Computed values

Crystal	Symmetry	System	Theory	Remark	Result	observed
tetragonal HfNbSnTi	P4mm	(001) biaxial strain, ε = +1.6%	hybrid DFT (HSE06)	-	computed electronic band gap 0.00 eV	-
A15 Nb3Sn	Pm-3n	-	PET-OMat-S (machine-learned potential)	-	formation enthalpy -0.18 eV atom⁻¹	NbSn0.3333 (alloy, Pm-3n): formation enthalpy = -21.59 kJ/mol (298 K, Knudsen effusion mass spectrometry at high temperature)
orthorhombic CaO₃Zn₂	Immm	-	DFT (LDA)	doubtful: it includes the strain energy of another functional's geometry	formation enthalpy -2.16 eV atom⁻¹	-
tetragonal CdCu₂SnTe₄	I-42m	uniaxial strain ∥ [100]: +3%	DFT (r2SCAN)	-	unit-cell edge length c 12.24 angstrom; calculated density 5.913 g cm⁻³; average nearest-neighbour interatomic distance 2.652 angstrom; shortest center-to-vertex distance in the Te coordination polyhedron 2.592 angstrom; maximum distance from Te to its first-shell neighbors 2.851 angstrom; average strain perpendicular to the loading direction -1.092 %	unstrained CdCu2SnTe4 (tetragonal, I-42m): c = 12.253 Å, density = 6.1318 g/cm³ (calculated from lattice parameters, X-ray diffraction)
monoclinic As₅Ga₆P	C2	uniaxial strain ∥ [100]: +3%	MVS	doubtful	CBM effective mass 0.39 mₑ	-
tetragonal Al₂La₄O	I4/mmm	shear strain of +3.6% between the [110] and [001] directions	DFT (PBEsol)	-	electronic density of states near the Fermi level (within about 0.2 eV) 0.966 states/eV per atom; E_strain 0.391 meV atom⁻¹; shear stress component 0.107 GPa	-
tetragonal Al₂FeRh	P4/mmm	keeping the FeCoAl₂ lattice	WC	-	electronic density of states near the Fermi level (within about 0.2 eV) 0.683 states/eV per atom; mean Fermi speed 3.274 10⁵ m/s; spin polarization near EF -21.74 %; maximum site-projected spin moment 0.174 μB	-
tetragonal AlCaGa₂Mg	I-4m2	-	optB88-vdW	-	electronic density of states near the Fermi level (within about 0.2 eV) 0.246 states/eV per atom	-
tetragonal CoMnRu₂	I4/mmm	-	DFT (PBEsol)	not the ground state	calculated density 11.01 g cm⁻³; average nearest-neighbour interatomic distance 2.552 angstrom; lattice constant a 3.659 angstrom; unit-cell edge length c 7.117 angstrom; average of the 12 shortest interatomic distances from the Ru site 2.564 angstrom	-
monoclinic HfO2	P21/c	-2.25% biaxial strain in the (001) plane	DFT (PBEsol)	-	average high-frequency dielectric constant 4.895; long-wavelength refractive index n∞ averaged over polarisation directions 2.212	HfO2 (monoclinic, P21/c): refractive index = 2.01 (film, at 550 nm, spectroscopic ellipsometry); unstrained HfO2 (phase not stated): electronic permittivity = 4 (from refractive index squared)
monoclinic C₈H₁₈N₂Te₄	C2/m	-	HSE12s	-	computed direct band gap 1.720 eV	-
triclinic C₃H₅N₉	P-1	(001) biaxial strain, ε = -3%	HSE06+D3	-	computed direct band gap 4.794 eV; E_strain 3.433 meV atom⁻¹; average in-plane stress (tensile positive) -1.636 GPa	-
Pt8SeS7	P1	+1.6% uniaxial strain along [010]	DFT (r2SCAN)	-	E_strain 1.902 meV atom⁻¹; stress along the uniaxial loading direction (positive for tension) 2.217 GPa	-
triclinic CH₈N₄O₄Se	P-1	-	MACE-MPA-0+D3(BJ) (machine-learned potential)	-	modulus of rigidity (Hill average) 9.45 GPa; Hill-averaged Young's modulus 25.04 GPa; ν_VRH 0.325	-
monoclinic SbScSe₃	P2₁/m	(001) biaxial strain, ε = +0.8%	rVV10	-	cell volume per atom 27.4 Å³/atom	-
Al5P2AsSb2	Imm2	-	PET-OMAD-S (machine-learned potential)	without LO-TO splitting	highest Γ-point phonon frequency 407 cm-1	-